Simulation summary

Ca11 Sb10 in I4/mmm, No. 139, spin-restricted by r²SCAN+rVV10 => calculated band gap 0.0 eV
Mo1 Pt2 Ti1 in P21/m, No. 11 by r2SCAN meta-GGA => density 14.48 g/cm³, energy above competing phases 50 meV/atom, cohesive energy 6.11 eV/atom, states at Fermi level 0.40 per eV per atom
SrTiO2(TeO3) in P-1 by r2SCAN meta-GGA => net magnetic moment 0.0 μB/atom
Mo1 Nb1 S5 Zr1 in P3m1, No. 156 by r²SCAN+rVV10 => volume 19 Å³/atom
C9 Sc2 Ta7 Zr2 in P-1, No. 2 by r2SCAN meta-GGA => net magnetic moment 0.0 μB/atom
Ba3 O3 Sr1 in P4/nmm, No. 129 by r2SCAN meta-GGA (remark: the magnetic order is undecided) => largest atomic moment 0.07 μB, magnetisation 0.01 T, size of the spin polarisation at Fermi level 0.00 %
NaMnCrO4 in Imma by r²SCAN+U => largest atomic moment 2.79 μB, magnetisation 0.92 T, lead of parallel spins over the best other order 8 meV per magnetic atom
As2 Nb3 Rh2 in I4/mmm, No. 139 by r²SCAN+rVV10 => formation energy -0.4 eV/atom
Ag1 P3 Ru2 in Pm, No. 6 by r²SCAN+rVV10 => volume 15 Å³/atom
KMgSb in P4/nmm by DD-RSH-CAM with spin-orbit coupling => calculated band gap 2.0 eV
La3Th4Ga3 in P63mc by PET-MAD, harmonic, on a structure that the potential relaxed and DFT didn't => lowest optical phonon at Γ (negative if imaginary) by a learned potential -30 cm⁻¹, highest phonon at Γ without the LO shift by a learned potential 144 cm⁻¹, lowest phonon among the waves that double the cell (negative if imaginary) by a learned potential -34 cm⁻¹, most imaginary phonon (negative, or 0 if there is none) by a learned potential -34 cm⁻¹, top of the phonon spectrum by a learned potential 148 cm⁻¹
Cu2 O4 Sc1 in C2/c, No. 15 by r²SCAN+U => largest atomic moment 0.63 μB, magnetisation 0.00 T, lead of parallel spins over the best other order -5 meV per magnetic atom
PrTh3 in Pm-3m, (111) surface by r2SCAN meta-GGA => work function 3.6 eV
silicon nitride (Si3N4) in Imma, No. 74, (100) face by r2SCAN meta-GGA => surface energy 2.6 J/m2; vs lab value: Si3N4 (phase not stated): mean surface energy 1.8 J/m² (clean powder surface)
Al1 Be1 Cu8 Ga6 Li7 Sc8 in R3m, No. 160 by GGA-PBEsol => bulk modulus 86 GPa
Fe1 La1 Mo1 O6 Sr1 in P21, No. 4 by r²SCAN+U => density 6.18 g/cm³, energy above competing phases 32 meV/atom
Pd21 V4 in I4/m, No. 87 by r2SCAN meta-GGA => bulk modulus 178 GPa
Cu3 O4 Zn1 in Cm, No. 8 by r2SCAN meta-GGA => density 6.04 g/cm³, energy above competing phases 34 meV/atom, cohesive energy 4.02 eV/atom
As1 Sb1 Sn3 in C2/c, No. 15 by r²SCAN+rVV10 => net magnetic moment 0.0 μB/atom
Ba2 C2 Os1 in P-3m1, No. 164 by r2SCAN meta-GGA => volume 24 Å³/atom
Ba1 Ni1 S2 in Cmcm, No. 63 by r²SCAN+rVV10 => volume 24 Å³/atom; vs lab value: Ba1 Ni1 S2 (P4/nmm): volume 21.82 Å³/atom (diffraction)
C1 Cu1 Nb1 O5 in P-1, No. 2, spin-restricted by r²SCAN+rVV10 => formation energy -1.8 eV/atom
Co2 N3 Sr2 in P-4m2, No. 115 by r2SCAN meta-GGA => largest atomic moment 1.70 μB, magnetisation 0.00 T, size of the spin polarisation at Fermi level 0.00 %, lead of parallel spins over the best other order -159.5 meV per magnetic atom
Ni3 P3 V1 in Pmmn, No. 59 by r²SCAN+rVV10 => formation energy -0.5 eV/atom